Simulation summary

Crystal & Space group & Case & Functional & Remark & Result & experiment \\
\hline
LiSi2N3 & Cmc21 & (110) surface & r²SCAN & - & semilocal electron affinity -0.02 eV; semilocal ionisation energy 5.73 eV & - \\
In2Bi(0001) surface & #194 & - & GGA-PBEsol & - & surface energy 0.4 J/m² & - \\
Y3ZrO & Pm-3m & - & r²SCAN+rVV10 & - & shear modulus 41 GPa; Young's modulus 104 GPa & - \\
ordered Mg0.875Zn0.125Ga2SiAs4 & #121 & - & r²SCANh & - & magnetic moment 0.0 μB per atom & - \\
AgSi15B8P8(001) surface & #5 & - & r²SCAN & - & surface energy 1.3 J/m² & - \\
Ca4Al2Si2O11 & #5 & - & r²SCAN & - & density 3.63 g/cm³; energy above competing phases 35 meV/atom; cohesive energy 6.23 eV/atom & - \\
LiSn3Te4 & #65 & - & r²SCAN+rVV10 & - & mean surface energy of the equilibrium shape 0.38 J/m²; flatness of the equilibrium shape 1.02; elongation of the equilibrium shape 1.08; sphericity of the equilibrium shape 0.93; formation energy of a 5 nm particle -0.338 eV per atom & - \\
GaGe2Sb & #122 & chlorine at an interstitial site & the study of a defect (r²SCAN+rVV10, against HSE06's band edges) & - & defect's formation energy in mid-gap, under the growth that favours it 2.22 eV; interstitial's formation energy in mid-gap, from its element 0.54 eV & - \\
PtS2 & #166 & - & HSE & - & calculated least direct gap 2.03 eV; calculated band gap with spin-orbit coupling 1.84 eV & PtS2 (P-3m1): band gap = 0.7 eV (powder, quoted from Hulliger) \\
Zr5Al3C & #193 & - & r²SCAN & - & elongation of the equilibrium shape 1.05; flatness of the equilibrium shape 1; share of the equilibrium shape on its main form of face 31.5 %; mean surface energy of the equilibrium shape 1.82 J/m²; formation energy of a 5 nm particle -0.305 eV per atom; sphericity of the equilibrium shape 0.97 & - \\
Ba2HfO4 & #139 & - & a calculation of effective masses (r²SCAN on HSE06's structure, without spin-orbit coupling) & - & holes' distance to the next band at their edge 0.53 eV & - \\
V6RuGa & #123 & - & r²SCAN & the magnetic order is undecided & magnetic moment 0.0 μB per atom & - \\
BeGa2Te4 & #82 & neutral missing tellurium atom & r²SCAN+rVV10 & - & change of the net moment by a vacancy 0.00 μB & - \\
LuYO3 & #156 & - & r²SCAN & - & volume 13 Å³ per atom & - \\
Ni(C2H3N)2Br2·4H2O & #14 & - & r²SCAN+rVV10, with faces that a learned potential relaxed and DFT didn't & - & formation energy of a 5 nm particle, from slabs that a learned potential relaxed and DFT didn't -0.554 eV per atom & - \\
Ruddlesden-Popper Ba2ZrO4 & - & silver at an interstitial site & r²SCAN & - & volume that one added Ag atom takes up 18.8 Å³; change of the cell's net moment with one Ag atom added 0.00 μB & - \\